Computed values

## PbSn2O4 in P42/mbc
r2SCAN results
electronic permittivity by r2SCAN: 6.44

## Li4HgCdSn2S8 in No. 1
r2SCAN results
electronic permittivity by r2SCAN: 4.77

## Cs11La13N2S23 in Pm
r2SCAN results
electronic permittivity by r2SCAN: 4.68

## TlIn2(BO3)3 in No. 165
r2SCAN results
electronic permittivity by r2SCAN: 3.73

## Ta3Co3GaSiAs in No. 21
r2SCAN results
electronic permittivity by r2SCAN: 18.66

## LiCuAl2S4 in No. 82
r2SCAN results
electronic permittivity by r2SCAN: 4.97

## RhAsSe in No. 198
r2SCAN results
electronic permittivity by r2SCAN: 18.76

## (XeF2)(TeF6) in No. 148
r2SCAN results
electronic permittivity by r2SCAN: 2.02

## Pb2ZnSi2O7 in P42/mnm
r2SCAN results
electronic permittivity by r2SCAN: 3.78

## CdInAsTe in No. 31
r2SCAN results
electronic permittivity by r2SCAN: 10.42

## TlGaO3 in No. 62
r2SCAN results
electronic permittivity by r2SCAN: 5.94

## NaLi10Ca4NbSi4S20 in No. 23
r2SCAN results
electronic permittivity by r2SCAN: 4.70

## sphalerite-type cadmium(II) telluride
r2SCAN results
electronic permittivity by r2SCAN: 7.47
experiment: electronic permittivity 7.1

## BeSiAs2 in No. 26
r2SCAN results
electronic permittivity by r2SCAN: 9.61

## molybdenum(IV) sulfide (MoS2) in No. 187
r2SCAN results
electronic permittivity by r2SCAN: 10.27
experiment: MoS2 (2H, P63/mmc): electronic permittivity 6.25 (along c, infrared reflectivity)

## BeWN2 in No. 186
r2SCAN results
electronic permittivity by r2SCAN: 10.27

## Be2CO4 in R-3
r2SCAN results
electronic permittivity by r2SCAN: 2.86

## Sr2HfTiO6 in No. 14
r2SCAN results
electronic permittivity by r2SCAN: 4.75

## Cu5AuGa2Al4O12 in No. 10
r2SCAN results
electronic permittivity by r2SCAN: 5.63

## Ca2SF2 in No. 164
r2SCAN results
electronic permittivity by r2SCAN: 3.17

## BaLu2Hf4S12 in No. 2
r2SCAN results
electronic permittivity by r2SCAN: 5.95

## KBaBiWO6 in No. 146
r2SCAN results
electronic permittivity by r2SCAN: 5.25

## Ba2Sn2AsP3 in No. 42
r2SCAN results
electronic permittivity by r2SCAN: 10.28

## delta′-strontium metasilicate
r2SCAN results
electronic permittivity by r2SCAN: 2.83

## AgHg2InS4 in No. 121
r2SCAN results
electronic permittivity by r2SCAN: 8.95

## CuBe2GaSe4 in No. 121
r2SCAN results
electronic permittivity by r2SCAN: 6.97

## GaAsS4 in I-4
r2SCAN results
electronic permittivity by r2SCAN: 5.66

## Al4HfS8 in P2/m
r2SCAN results
electronic permittivity by r2SCAN: 5.20

## ZnBe3Te4 in No. 186
r2SCAN results
electronic permittivity by r2SCAN: 7.06

## LaW2SbO9 in C2/c
r2SCAN results
electronic permittivity by r2SCAN: 3.48

## AlGeS in R-3m
r2SCAN results
electronic permittivity by r2SCAN: 6.96

## aluminum monophosphide (AlP) in No. 223
r2SCAN results
electronic permittivity by r2SCAN: 5.98
experiment: AlP (F-43m): electronic permittivity 7.54